Computed values

Calculations on BaMnO3 (space group P63mc) with DFT-LDA (remark: in its own antiferromagnetic order) yield a net magnetic moment of 0.00 μB per atom.

With DFT (PBE), we obtain for VCl3 (space group R-3) a net magnetic moment of 0.50 μB per atom.

With vdW-DF3-opt2, we obtain for bcc Cr (remark: in its own antiferromagnetic order) a net magnetic moment of 0.00 μB per atom.

In the lab, YFe2 (Fd-3m) shows a saturation moment per atom of 0.97 μB. With r2SCAN meta-GGA, we obtain for C15 YFe2 (space group Fd-3m) a net magnetic moment of 1.22 μB per atom.

As measured, Co2TiAl (Fm-3m) has a saturation moment per atom of 0.177 μB (at 4.2 or 5 K). With LAK, we obtain for Heusler Co2TiAl (space group Fm-3m) (remark: in its own antiferromagnetic order) a net magnetic moment of 0.00 μB per atom.

With DFT-LDA, we obtain for Ce7Ni3 (space group P63mc) (remark: it relaxed far from the starting structure) a net magnetic moment of 0.00 μB per atom.

When BiFeO3 (perovskite) is measured, the saturation moment per atom is 0.01 μB (in a saturating field, 5 K, weak ferromagnetism of canted antiferromagnet, epitaxial film, SQUID magnetometry). With PBE+D3, we obtain for rhombohedral BiFeO3 (space group R3c) (remark: in its own antiferromagnetic order) a net magnetic moment of 0.00 μB per atom.

With PBE+U, we obtain for Pb2(VO)3(SeO3)5 (space group Pnma) (remark: in its own antiferromagnetic order) a net magnetic moment of 0.00 μB per atom.

Calculations on Ba3NiTa2O9 (space group P-3m1) with HSE06+D3 (remark: in its own antiferromagnetic order) yield a net magnetic moment of 0.00 μB per atom.

Calculations on CePt (space group Cmcm) with rev-vdW-DF2 yield a net magnetic moment of 0.31 μB per atom.

With rev-vdW-DF2, we obtain for hcp CrH a net magnetic moment of 0.00 μB per atom.

In the lab, GdNi (Cmcm) shows a saturation moment per atom of 3.6 μB (orthorhombic CrB type, earlier magnetization measurement). With r2SCAN meta-GGA, we obtain for GdNi (space group Cmcm) a net magnetic moment of 3.73 μB per atom.

Calculations on lacunar spinel AlV4S8 (space group F-43m) with DFT (PBE) yield a net magnetic moment of 0.38 μB per atom.

Calculations on MnGa4 (space group Im-3m) with RPBE (remark: in its own antiferromagnetic order) yield a net magnetic moment of 0.00 μB per atom.

Experiment gives FeB (Pnma) a saturation moment per atom of 0.56 μB (FeB type, bulk magnetic measurements). With vdW-DF3-opt2, we obtain for β-FeB a net magnetic moment of 0.57 μB per atom.

Calculations on TmNi2B2C (space group I4/mmm) with rVV10 (remark: 4f moments left out) yield a net magnetic moment of 0.00 μB per atom.

With RPBE, we obtain for perovskite YFeO3 (remark: in its own antiferromagnetic order) a net magnetic moment of 0.00 μB per atom.

With r2SCAN+rVV10, we obtain for spinel MgCr2O4 (remark: in its own antiferromagnetic order) a net magnetic moment of 0.00 μB per atom.

With DFT (PBE), we obtain for VOCl (space group Pmmn) (remark: in its own antiferromagnetic order) a net magnetic moment of 0.00 μB per atom.

With PBE+U, we obtain for orthoferrite TbFeO3 (remark: in its own antiferromagnetic order; 4f moments left out) a net magnetic moment of 0.00 μB per atom.

With DFT (PBE), we obtain for Nowotny chimney-ladder Mn15Si26 a net magnetic moment of 0.01 μB per atom.

Calculations on honeycomb Li2IrO3 with vdW-DF2 yield a net magnetic moment of 0.00 μB per atom.

With HSEsol, we obtain for FeB-type TiB a net magnetic moment of 0.00 μB per atom.

With r2SCAN+D4, we obtain for cubic CoSe2 (space group Pa-3) a net magnetic moment of 0.33 μB per atom.